TmPd2Si2 (I4/mmm) was studied in MACE-MPA-0 (machine-learned potential), where its V/N equals 16.9 Å^3/atom.

Zn5Au (P2_1/m) was studied in GGA-PBEsol, where its V/N equals 14.6 Å^3/atom.

Within vdW-DF3-opt1, ZnY2Si (C2/m) is found to have a V/N of 21.2 Å^3/atom.

Within HSE06, Sr8S2TeSe5 (Immm) is found to have a V/N of 30.8 Å^3/atom.

CuC2NH2Br (P-1) was studied in PET-OMAD-S+D3(BJ) (machine-learned potential), where its V/N equals 12.5 Å^3/atom. Experiment gives it a volume of 13.89 Å³/atom (120 K, diffraction).

BiAsSe (Pnma) was studied in SevenNet-0 (machine-learned potential), where its V/N equals 26.8 Å^3/atom.

Sn2FeZr4Hf2 (Amm2) was studied in GGA-PBEsol, where its V/N equals 20.5 Å^3/atom.

Within r²SCAN, ScAsTe (Pnma) is found to have a V/N of 22.5 Å^3/atom.

Within PET-MAD-S 1.6 (machine-learned potential), CdMgSeTe (R3m) is found to have a V/N of 30.8 Å^3/atom.

Within GGA-PBEsol, SmRh (Pm-3m) is found to have a V/N of 20.0 Å^3/atom. When it is measured, the volume is 20.78 Å³/atom (diffraction).

HgPF6Br (P1) was studied in rVV10, where its V/N equals 16.0 Å^3/atom.

Within HSE06, CuK2Rb3P2 (R-3m) is found to have a V/N of 31.3 Å^3/atom.